First-principles data

formula, symmetry, case, theory, remark, valence band maximum below the vacuum level [eV], observed
gamma-CsPbI3, Pnma, "(010) surface, 9.8 Å film", HSEsol, -, 6.4, "CsPbI3 (orthorhombic perovskite, Pnma): ionisation energy = 6.25 eV (film, UPS with fitted band onset)"
GaAlS3, C2/m, "(100) surface, 7.6 Å film", revPBE, -, 6.1, -
monoclinic BaSnS₂ (010) surface, P2₁/c, 12.0 Å thick film, PBE+D3, -, 3.6, -
rhombohedral sodium lanthanum oxide (11-20) surface, R-3m, 7.3 Å thick film, HSE06@PBE, -, 4.8, -
rhombohedral AgBiAsI (11-20) surface, R3m, 10.4 Å thick film, PBE+D3(BJ), "doubtful: the cells may differ in a second way, such as a distortion that only some of them made, so their differences needn't come from the stated change", 5.1, -
Na3As-type trisodium antimonide (0001) surface, -, 14.2 Å thick film, revTPSS, -, 2.8, "Na3Sb (P63/mmc): ionisation energy = 3.1 eV (film, effective photoemission threshold of photocathode)"
greenockite (cadmium(II) sulfide), -, "(10-10) surface plane, 3.6 Å thick film", PBE, -, 5.8, CdS (P63mc): ionisation energy = 7.21 eV
tetragonal VNbO₄ (100) surface, I-4m2, 3.9 Å thick film, LDA+U, -, 6.1, -
tetragonal ordered Mg₀.₅Zn₀.₅O (001) surface, I4₁/amd, 10.6 Å thick film, PBEsol, -, 4.5, -
rhombohedral SnHfO₃, R-3, "sheet, 1 ML", PBEsol, -, 5.5, -
Th2CeO6, Immm, "(001) surface, 11.7 Å film", r2SCAN+D4, -, 4.7, -
ordered AlSe₀.₅S₀.₅, -, "As on the Se site in a sheet, 1 out of 9", PBE, doubtful, 5.7, -
monoclinic caustic soda (010) surface, -, 11.8 Å thick film, r2SCAN, -, 4.4, -
diamond-cubic Ge, Fd-3m, "(001) surface, 5.7 Å film, hydrogen-capped", LDA, -, 5.1, -
monoclinic MoSTe, Cm, "sheet, 2-layer", r2SCAN, -, 5.1, -
hexagonal CaCuP (11-20) surface, P6₃/mmc, 8.0 Å thick film, PBEsol, -, 3.7, -